Calculated properties

Q: What does MACE-MPA-0 (machine-learned potential) give for Hf₄O (Pm3̄m)?
A: The frequency of the lowest Γ-point optical mode (negative values denote imaginary frequencies) is 79.94 cm-1.

Task: estimate the LAK result for ReMoSSe3 (P3m1).
Answer: electronic DOS in a window of about ±0.2 eV centered on the Fermi energy 0.561 states/eV per atom

Q: What does DFT-HSE06 give for TaZr₅ (P6̄2m) (remark: doubtful: the cell is unstable against strain in DFT)?
A: The shear modulus (VRH average) is 30.04 GPa, the E_VRH is 82.68 GPa, the c11 is 142.5 GPa, the c12 is 108.8 GPa, the c13 is 72.71 GPa and the c33 is 209.3 GPa.

Q: What does PET-MAD-S 1.6 (machine-learned potential) give for Al₂ZnPtY (I4mm)?
A: The formation energy per atom is -0.85 eV per atom.

Task: estimate the DFT-r2SCAN result for AlYLa₂N (P4/mmm).
Answer: volume per atom 25.0 A^3/atom

Q: What does PBE0-1/3 give for BaS2 (Immm)?
A: The computed band gap Eg is 3.40 eV.
Experiment gives BaS2 (C2/c) a band gap of 2.72 eV (nanostructure, diffuse reflectance).

Task: estimate the DFT-PBEsol result for ordered AlAs₀.₂Sb₀.₈ (R3m).
Answer: transverse sound velocity vt of the polycrystalline aggregate 2.701 km s⁻¹ and θD from the mean sound velocity 294.7 K

Task: estimate the optB88-vdW result for CaBa₂H₆ (Fm3̄m).
Answer: frequency of the lowest Γ-point optical mode (negative values denote imaginary frequencies) -274.1 cm-1

Q: What does TM give for WNb₂CN₂ (Pm)?
A: The electronic DOS in a window of about ±0.4 eV centered on the Fermi energy is 0.178 states/eV per atom.

Q: What does PET-OMAD-S (machine-learned potential) give for ordered In₀.₂₅Al₀.₇₅P₀.₇₅As₀.₂₅ (Pmm2)?
A: The shear modulus (VRH average) is 36.02 GPa, the E_VRH is 93.01 GPa, the polycrystalline Poisson's ratio ν (Hill average) is 0.291, the HV (empirical estimate) is 5.439 GPa, the longitudinal sound speed in the polycrystalline material is 5.995 km s⁻¹ and the transverse sound velocity vt of the polycrystalline aggregate is 3.255 km s⁻¹.

Q: What does vdW-DF2 give for Sn₃CdO₄ (Amm2) (+2% (001) biaxial strain)?
A: The computed band gap Eg is 0.67 eV.

Task: estimate the r²SCAN+rVV10 result for CuBa₂O₂F (R3̄m).
Answer: formation energy per atom -2.63 eV per atom